Simulation summary

1. ZrMoN2 in R-3m, No. 166, at 20 GPa: GGA-PBEsol volume 10.1 Å³/atom
2. Sr2SnTiO6 in Amm2, No. 38: rigid-ion Morse (force field) (remark: doubtful) volume 12.8 Å³/atom
3. alpha-quartz silicon(IV) oxide in P3121, No. 152, +2% uniaxial strain along [0001]: GGA-PBE volume 12.7 Å³/atom; vs experimental value: unstrained SiO2 (P3221): volume 12.57 Å³/atom (diffraction)
4. TaNbS5 in I4mm, No. 107, at 1 GPa: PET-OMAD-S (machine-learned potential) volume 32.8 Å³/atom
5. TaWTi2Si4 in Pmm2: GGA-PBEsol volume 14.8 Å³/atom
6. Pb2ZrSnO6 in Imm2, No. 44: r²SCAN volume 14.3 Å³/atom
7. PbSiCTe in R3m, No. 160, at 2 GPa: r²SCAN volume 25.4 Å³/atom
8. TaPb2CGe2 in P3m1, No. 156: GGA-PBE volume 22.8 Å³/atom
9. CrPS4 (chromium phosphorus tetrasulfide) in C2/m, No. 12, no spin: rev-vdW-DF2 volume 17.4 Å³/atom; vs experimental value: CrPS4 (C2): volume 20.16 Å³/atom (diffraction)
10. ScTaSbP in P-6m2, No. 187: PET-MAD-S 1.6 (machine-learned potential) volume 20.1 Å³/atom
11. Ni2MnGa in Fm-3m, +1% biaxial strain in the (001) plane: GGA-PBE volume 12.3 Å³/atom
12. GeSb (germanium antimonide) in Fm-3m, No. 225: r²SCAN volume 24.0 Å³/atom
13. GaBAsSb in P3m1, No. 156: PET-MAD-S 1.6 (machine-learned potential) (remark: doubtful: it relaxed to a cell whose proportions differ from the given one's by over 8%) volume 21.1 Å³/atom
14. HfZrSe4 in R-3m, No. 166: r²SCAN volume 22.3 Å³/atom
15. Cd5HgS6 in Cm, +1% biaxial strain in the (001) plane: PET-OMat-S+D3(BJ) (machine-learned potential) volume 25.6 Å³/atom
16. PtPdAu2 in P2/m, No. 10: MACE-MPA-0 (machine-learned potential) volume 16.6 Å³/atom